* CuAl2-type Ta₂Ni (space group I4/mcm), Ru at the Ni position, on 1 of 8 sublattice sites: DFT (r2SCAN) a 6.192 angstrom, c-axis lattice parameter 4.898 angstrom, mean dopant–neighbour distance over the 10 closest atoms 2.632 angstrom, atomic volume change ΔΩ/Ω0 1.244 %
* CsScGeBr₆(11-20) surface (space group P312), t_film = 7.0 Å: PET-OMat-S (machine-learned potential) surface energy γ 0.06 J m⁻²
* TlAuI₆(100) surface (space group C2/m), t_film = 14.7 Å: DFT-PBEsol ionization potential (IP) 5.72 eV
* Zr₃SnN (space group Cmcm), Ge at the Sn position, on 1 of 6 sublattice sites: DFT-PBEsol ΔE_sub -0.45 eV
* Sc₄PdCu₂Ga(10-10) surface (space group R-3m), t_film = 5.3 Å: DFT-PBEsol DOS within ~0.2 eV of EF 0.927 states/eV per atom
* BaCuSeF (space group P4/nmm): DFT (r2SCAN) a 4.221 angstrom, c-axis lattice parameter 9.172 angstrom; vs expt.: a = 4.239, c = 9.122 Å
* Se, (001) film, about 11 Å thick, with Te for the outermost Se: DFT (LDA) (remark: doubtful: the cells may differ in a second way, such as a distortion that only some of them made, so their differences needn't come from the stated change) DOS within ~0.2 eV of EF 0.397 states/eV per atom
* Ti₂TaAl₉ (space group C2/m): DFT (r2SCAN) minimum nearest-neighbour distance 2.686 angstrom